DFT results

Compound & Space group & System & Functional & V/N [A^3/atom] & measured \\
\hline
BaAs3 & C2/m & +0.8% biaxial strain in the (001) plane & PET-OMAD-S (machine-learned potential) & 27.1 & - \\
PtCuGa2 & I-4m2 & - & PET-OMat-S (machine-learned potential) & 14.6 & - \\
PbMg3TeSSe2 & Cm & - & DFT-PBEsol & 28.4 & - \\
BaMgO2 & P3121 & - & rigid-ion Morse (force field) & 17.4 & - \\
Ta-Pt-Pd compound Ta2PtPd & Cmmm & - & PET-OMat-S (machine-learned potential) & 16.4 & - \\
cesium magnesium silver telluride CsMgAgTe2 & Cmme & - & optPBE-vdW & 37.2 & - \\
half-Heusler LuNiSb & F-43m & - & DFT-PBEsol & 19.6 & volume 20.04 Å³/atom (diffraction) \\
Au-Ag compound Au3Ag4 & Immm & +1.2% uniaxial strain along [010] & EAM (force field) & 16.8 & - \\
yttrium palladium mercury germanide YPdHgGe2 & I-4m2 & - & BEEF-vdW & 20.7 & - \\
Hf-Ga compound HfGa5 & Cmmm & - & DFT-PBEsol & 16.9 & - \\
titanium silicide Ti3Si & Pm-3m & - & DFT (r2SCAN) & 15.5 & - \\
hafnium zirconium oxide Hf2Zr2O & P4/mmm & - & DFT-PBEsol & 17.9 & - \\
rock-salt MgSe & - & - & DFT (r2SCAN) & 20.5 & - \\
barium bismuth oxide BaBi2O6 & P-31m & - & DFT (r2SCAN) & 17.5 & - \\
platinum indium fluoride Pt2InF8 & C2/m & +2% biaxial strain in the (010) plane & r2SCAN+SOC & 15.8 & - \\
Ta-Cu-Ni compound TaCuNi & P6_3/mmc & - & SCAN+rVV10 & 13.0 & - \\
In8P5Sb3 & Pm & - & DFT-PBEsol & 28.5 & - \\
Sr4AsBiO & I4mm & - & DFT (r2SCAN) & 29.9 & - \\
Na2ThBr3Cl3 & P31m & - & rVV10 & 30.4 & - \\
GaAl4N2As3 & R3m & -0.75% biaxial strain in the (0001) plane & hybrid DFT (HSE06) & 17.3 & - \\
Zn5S3Se2 & C2 & - & DFT-PBEsol & 20.4 & - \\
RbIBr2 & R-3m & - & r2SCAN+D3(BJ)-ATM & 37.0 & - \\
VCoSi & P-62m & - & AM05 & 11.6 & VCoSi (Pnma): volume 12.23 Å³/atom (293 K, diffraction) \\
Cs2BaCaZnSe4 & Cm & - & DFT-PBEsol & 35.0 & - \\